Simulation summary

When Re2Os2Pt (space group P63/mmc) is calculated with r2SCAN meta-GGA, the ρ is 21.75 g/cm³, the energy relative to the most stable decomposition products is 65 meV per atom, the cohesive energy Ec is 7.48 eV atom⁻¹ and the electronic DOS g(EF) is 0.71 per eV per atom.
When Cs2SO4 (space group P63mc) is calculated with r²SCAN+rVV10, the ρ is 4.28 g/cm³, the energy relative to the most stable decomposition products is 36 meV per atom and the cohesive energy Ec is 4.36 eV atom⁻¹. Experiment gives Cs2SO4 (orthorhombic, Pnma) a density of 4.243 g/cm³ (single crystal, 293 K).
We ran r²SCAN+U on Mn₇V₂O₁₀ (space group P1̄) and found that its ρ is 5.13 g/cm³ and its energy relative to the most stable decomposition products is 59 meV per atom.
When TiVO3 (space group R3c) is calculated with r2SCAN meta-GGA, the maximum magnetic moment on an individual atom is 1.76 Bohr magnetons, the spontaneous magnetization is 0.00 T and the lowest energy among non-FM spin configurations, referenced to FM is -116.2 meV per magnetic atom.
When RbNaTe2 (space group P63/mmc) is calculated with r²SCAN+rVV10, the average volume per atom is 40.1 A^3/atom.
We ran r2SCAN meta-GGA on LaCd₂ (space group P6/mmm) and found that its ΔHf is -0.42 eV atom⁻¹.
We ran DFT (PBE) on B32 LiAl and found that its ΔHf is -0.18 eV atom⁻¹. When it is measured, the formation enthalpy is -13 kcal/mol, or -0.282 eV/atom (298 K).
We ran HSE06 hybrid DFT on Li₂Pt(OH)₆ (space group P3̄1m) and found that its calculated smallest valence-to-conduction band separation at the same k-point is 4.55 eV.
When PdGa (space group Pm3̄m) is calculated with r2SCAN meta-GGA, the ΔHf is -0.56 eV atom⁻¹. Experiment gives PdGa (P213) a formation enthalpy of -143 kJ/mol (give or take 0.024, by high-temperature direct synthesis calorimetry).
When TlCrCl₃ (space group Pnma) is calculated with r²SCAN+rVV10, the maximum magnetic moment on an individual atom is 3.43 Bohr magnetons, the spontaneous magnetization is 0.00 T and the lowest energy among non-FM spin configurations, referenced to FM is -8 meV per magnetic atom.
We ran PBEsol+DMFT at 600 K with a fixed double counting, paramagnetic on LuScFe₃Co (space group R3m) (double counting: fixed, kelvin: 600) and found that its DMFT spectral gap in the paramagnetic state is 0.0 eV, its mass renormalisation factor within DMFT is 2.5, its DMFT Sommerfeld coefficient per mole of formula units is 66.8 mJ/(mol K²), its largest long-lived local moment along one axis in paramagnetic DMFT is 1.2 Bohr magnetons and its largest instantaneous local magnetic moment along one axis from DMFT is 2.13 Bohr magnetons.
We ran PBEsol+DMFT at 600 K on layered perovskite Sr₂MoO₄ (double counting: following, kelvin: 600) and found that its relative DMFT spectral weight of the magnetic ions at the poorer gap edge (taken as 0 for no gap or a gap set by a wide band) is 0.0 %.
We ran r2SCAN meta-GGA on Sr₂MnTcO₆ (space group Fm3̄m) and found that its net magnetic moment μ is 0.01 Bohr magnetons per atom.
We ran r²SCAN+rVV10 on SbP6Cl3 (space group P31m) and found that its ρ is 2.76 g/cm³, its energy relative to the most stable decomposition products is 96 meV per atom and its cohesive energy Ec is 3.14 eV atom⁻¹.
When BaIr₂GeSi (space group P4/nmm) is calculated with r2SCAN meta-GGA, the ρ is 9.90 g/cm³, the energy relative to the most stable decomposition products is 30 meV per atom, the cohesive energy Ec is 5.76 eV atom⁻¹ and the electronic DOS g(EF) is 0.21 per eV per atom.
When RbCuF₄ (space group P6̄2m) is calculated with r2SCAN meta-GGA, the ρ is 4.11 g/cm³, the energy relative to the most stable decomposition products is -16 meV per atom and the cohesive energy Ec is 3.56 eV atom⁻¹.